Calculated properties

GW (G₀W₀@PBE) run on rhombohedral GeSe (remark: doubtful: the step to a band edge, which was taken from another method's bands, may not hold here) finished: calculated bandgap = 0.22 eV; vs observed: GeSe (Pnma): band gap = 1.13 eV (single crystal, room-temperature absorption)
DFT-HSE06 run on VHf₂NbO₈ (Cmm2, no. 35) finished: calculated bandgap = 2.53 eV